Calculated properties

crystal; symmetry; measured; theory; heat of formation [eV/atom]
rhombohedral Na2Au3Be; R-3m, #166; -; r2SCAN meta-GGA; -0.28
LuAl3C3; P63/mmc; -; r2SCAN+rVV10; -0.49
δ-TiH2; Fm-3m; formation enthalpy -140 kJ/mol, or -0.483 eV per atom; r2SCAN meta-GGA; -0.54
tetragonal LiBeBr3; P42/mnm, #136; -; r2SCAN+rVV10; -1.36
monoclinic indium telluride chloride; P21/c, #14; -; r2SCAN+rVV10; -0.88
tetragonal gold monochloride; I41/amd, #141; formation enthalpy -35.2 kJ/mol (298 K); r2SCAN+D4; -0.32
tetragonal BaTc2P2; I4/mmm, #139; -; r2SCAN meta-GGA; -0.88
Ba3Pd2Bi2S; Cmcm; -; r2SCAN meta-GGA; -1.04
rhombohedral Li3Pd2; R-3m, #166; -; DFT (PBEsol); -0.34
triclinic Rb3Lu2(AsO4)3; P-1, #2; -; r2SCAN meta-GGA; -2.29
tetragonal Sr4H4I3Br; P4mm, #99; -; r2SCAN+rVV10; -1.44
monoclinic Rb2PbGeBr6; Pc, #7; -; r2SCAN meta-GGA; -1.33
Sc4AgC2I; P-6m2; -; r2SCAN+rVV10; -0.68
CsRuCuAs2; I-4m2; -; r2SCAN meta-GGA; -0.36
rhombohedral LiAlP2S6; R3, #146; -; r2SCAN+rVV10; -0.76
trigonal ScZr2Se3; P-3m1, #164; -; r2SCAN meta-GGA; -1.38
rhombohedral Rb2InSbO3; R3m, #160; -; HSE06 hybrid DFT; -1.35
pseudo-scheelite cesium perrhenate; -; formation enthalpy -1076 kJ/mol (298 K); r2SCAN+rVV10; -2.07
tetragonal NaZn2Ga2; I4/mmm, #139; -; r2SCAN meta-GGA; -0.09
trigonal IrPtB; P-3m1, #164; -; r2SCAN meta-GGA; -0.17
trigonal Na20Sr6P3; P-3, #147; -; DFT (PBEsol); -0.27
NaBiF4; P4/mmm; -; r2SCAN meta-GGA; -2.75
CaYB8; Pmmm; -; r2SCAN meta-GGA; -0.45
orthorhombic NaCaCu2O4; Amm2, #38; -; rev-vdW-DF2; -1.47